Calculated properties

Calculations on orthorhombic bismuth(III) phosphate [Cmcm] with GGA-PBEsol yield a mean atomic volume of 13.4 A^3/atom. Measurements on BiPO4 (P21/m) find a volume of 13.44 Å³/atom (diffraction). Calculations on a $\mathrm{P_{Te}}$ center (site 4 of 5) in monoclinic Y$_2$Te$_5$ [P2$_1$/m] (site fraction 1/20) with DFT-LDA yield a density of states N(E) averaged over approximately E$_F$ ± 0.4 eV of 0.275 states/eV per atom. Calculations on Ba3Ca [P63/mmc] with GGA-PBE yield a density of states N(E) averaged over approximately E$_F$ ± 0.4 eV of 1.745 states/eV per atom. Calculations on a $\mathrm{Va_{O}}^{0}$ center in rhombohedral CdNiO$_2$ [R-3m] (32-atom supercell, referenced to the pure elements) with DFT-LDA (remark: doubtful: it includes the strain energy of another functional's geometry) yield an E$_{form}$ of 3.20 eV. Calculations on a two-dimensional crystal of monoclinic WMo$_2$S$_6$ [Cm] (1 layer thick) with PBE+D3(BJ) yield a theoretical electronic band gap of 1.72 eV. Calculations on tetragonal Ti$_2$Fe$_4$SnC [P4/mmm] with DFT-LDA yield a mean atomic volume of 11.1 A^3/atom. With rev-vdW-DF2, we obtain for a two-dimensional crystal of 4H-niobium diselenide (4 layers thick) (remark: doubtful: the result may have an error that comes from the set-up or the analysis) a work function Φ of 5.79 eV. Experiment gives NbSe2 (P63/mmc) a work function of 5.9 eV. Calculations on the (100) face of tetragonal Co$_2$NiSi$_6$ [I4/mmm] (7.6 Å thick film) with DFT-LDA yield a density of states N(E) averaged over approximately E$_F$ ± 0.2 eV of 0.530 states/eV per atom. With PBE+D3, we obtain for a two-dimensional crystal of boron nitride an average in-plane Young's modulus of the sheet of 275.3 N/m. With GGA-PBEsol, we obtain for orthorhombic CaPbSnHfO$_6$ [Pmm2] an E$_f$ of -2.38 eV atom⁻¹. Calculations on orthorhombic Fe$_4$Pt$_5$Ni$_7$ [Cmm2] with r²SCAN yield a net magnetization of 1.29 μB/atom. With PBE+D3, we obtain for O substituting for N in BAlN2 [P-4m2] (under -1% of biaxial strain in the (001) plane (on the ordered crystal's own axes), 12.5% O) a theoretical widest band gap in the vicinity of the Fermi level of 1.791 eV and a theoretical highest occupied to lowest unoccupied eigenvalue gap of 0.000 eV. With DFT-LDA, we obtain for a two-dimensional crystal of trigonal ScGe$_2$SbSe$_5$ [P3m1] (1 layer thick) (remark: doubtful: it includes the strain energy of another functional's geometry) an E$_f$ of -0.60 eV atom⁻¹. With PBE+D3(BJ), we obtain for orthorhombic In$_2$Ga$_4$PAs$_5$ [Pmm2] a theoretical widest band gap in the vicinity of the Fermi level of 0.242 eV and a theoretical highest occupied to lowest unoccupied eigenvalue gap of 0.242 eV. Calculations on the (010) face of orthorhombic Mo$_3$Al [Immm] (4.4 Å thick film) with GGA-PBEsol yield a work function Φ of 4.81 eV. With GGA-PBEsol, we obtain for a neutral P vacancy in BaCd2P2 [P-3m1] (30-atom cell) (remark: doubtful) a net magnetic moment of the simulation cell (spin only) of 0.331 μ_B and a maximum site-projected spin moment of 0.062 μ_B. With GGA-PBE, we obtain for Mg3HgS2Se2 [Pmm2] a lattice parameter along the a axis of 4.190 angstrom, a cell parameter along the b axis of 8.367 angstrom and a lattice parameter c of 5.889 angstrom. Calculations on a $\mathrm{Y_{Zr}}$ center (4-fold site) in tetragonal HfZr$_2$TiO$_8$ [I-4] (site fraction 1/8) with GGA-PBEsol yield a substitution energy of 2.18 eV. Calculations on orthorhombic MgZnSiS$_4$ [Imma] with GGA-PBEsol (remark: doubtful) yield a mean electronic dielectric constant ε$_∞$ of 6.914 and a directionally averaged long-wavelength refractive index of 2.629. With GGA-PBEsol, we obtain for tetragonal SrPbZrHfO$_6$ [I-4] an E$_f$ of -2.99 eV atom⁻¹. With GGA-PBE, we obtain for CaPd2Ge2 [I4/mmm] a density of states N(E) averaged over approximately E$_F$ ± 0.4 eV of 0.517 states/eV per atom. Calculations on the (110) face of orthorhombic TiSnS$_4$ [Imma] (5.0 Å thick film) with GGA-PBE yield an ionization potential of 5.91 eV. Calculations on a two-dimensional crystal of orthorhombic ordered WS$_{0.5}$Se$_{1.5}$ [Pmc2$_1$] (1 layer thick) with r2SCAN+D3(BJ) (remark: doubtful) yield an electron affinity (EA) of 3.85 eV. Calculations on monoclinic yttrium tantalate [P2$_1$] with MACE-MPA-0 (machine-learned potential) yield a G$_H$ of 76.64 GPa and a Young's modulus E in the Hill approximation of 197.8 GPa. When YTaO4 (P2/c) is measured, the Young's modulus is 182 GPa (film, nanoindentation). Calculations on the (111) face of cubic iron [Fm-3m] (11.8 Å thick film) with GGA-PBEsol (remark: doubtful) yield a mean NN distance of 2.362 angstrom, a film thickness t from the outermost nuclear positions of 9.703 angstrom and a closest atom–atom distance of 2.340 angstrom. Calculations on monoclinic ZrSnS$_4$ [P2/m] with MACE-MPA-0+D3(BJ) (machine-learned potential) (remark: without LO-TO splitting) yield a highest optical phonon frequency at Γ of 323 cm⁻¹. Calculations on a sheet of ReSTe [R3m] (1 layer) with r2SCAN+rVV10+SOC yield a theoretical electronic band gap of 0.00 eV. With r2SCAN+rVV10, we obtain for the (110) face of tetragonal Ta$_2$NbC$_2$Si [I4mm] (4.4 Å thick film) a work function Φ of 4.35 eV. Calculations on the (11-20) surface of LiAgCl2 [R3m] (4.0 Å film) with r²SCAN yield an ionization potential of 6.56 eV. Calculations on a $\mathrm{Va_{N}}^{0}$ center in rhombohedral B$_2$NP [R3m] (28-atom supercell, referenced to the pure elements) with PET-MAD-S 1.6 (machine-learned potential) yield an E$_{form}$ of 2.83 eV. With GGA-PBE, we obtain for orthorhombic PbMnO$_4$ [Cmmm] (-1.2% (001) epitaxial strain, {001} in tetragonal indexing) a lattice parameter along the a axis of 6.611 angstrom, a cell parameter along the b axis of 6.736 angstrom and a lattice parameter c of 3.190 angstrom. Calculations on a sheet of GaSbSe2Te [R3m] (1 layer) with PBE+D3(BJ) (remark: doubtful) yield an electron affinity (EA) of 5.15 eV.